DFT results

* trigonal magnesium silicon nitride (space group P3m1): PBE bulk modulus 148 GPa [experiment: MgSiN2 (Pna21): bulk modulus 184 GPa (powder)]
* Ga4YInAl4N10 (space group Pm): SevenNet-0 (machine-learned potential) bulk modulus 198 GPa